Simulation summary

| crystal | space group | case | theory | mean atomic volume [Å3/atom] | measured |
|---|---|---|---|---|---|
| Ti$_2$NbSe$_6$ | R$\bar{3}$ | - | HSE06+D3(BJ) | 20 | - |
| Ga$_2$Se$_2$S | Cm | - | r2SCAN+D3(BJ) | 22 | - |
| AuRhO2 | P63/mmc | - | DFT-HSE06 | 13 | - |
| Na$_3$YO$_3$ | Pm$\bar{3}$m | - | DFT-HSE06 | 14 | - |
| Se | Cmcm | - | HSE06+D3 | 31 | Se (P21/c): volume = 30.13 Å³/atom (diffraction) |
| ZnAl$_2$SeS$_3$ | Cm | - | DFT-PBEsol | 21 | - |
| Zr3N2 | R-3m | - | DFT-r2SCAN | 15 | - |
| La$_2$PtCu | Amm2 | -1.2% biaxial strain in the (100) plane | mBEEF | 25 | - |
| GaS | R-3m | - | r2SCAN+rVV10 | 22 | GaS (P63/mmc): volume = 21.57 Å³/atom (diffraction) |
| BaCN$_2$ | R$\bar{3}$m | - | DFT-r2SCAN | 20 | - |
| Sc$_3$GaO | Pmmm | - | vdW-DF3-opt2 | 17 | - |
| Cs$_3$K$_3$TeS$_2$Se$_3$ | R3 | - | DFT (LDA) | 36 | - |
| MgZn2S3 | P3m1 | at 2 GPa | r2SCAN-L | 20 | - |
| zinc-blende AlAs | - | - | DFT (LDA) | 22 | volume = 22.67 Å³/atom (diffraction) |
| CdAlSbS | R3m | - | DFT-r2SCAN | 27 | - |
| AuZn$_2$Ga | P4/mmm | - | vdW-DF3-opt1 | 16 | - |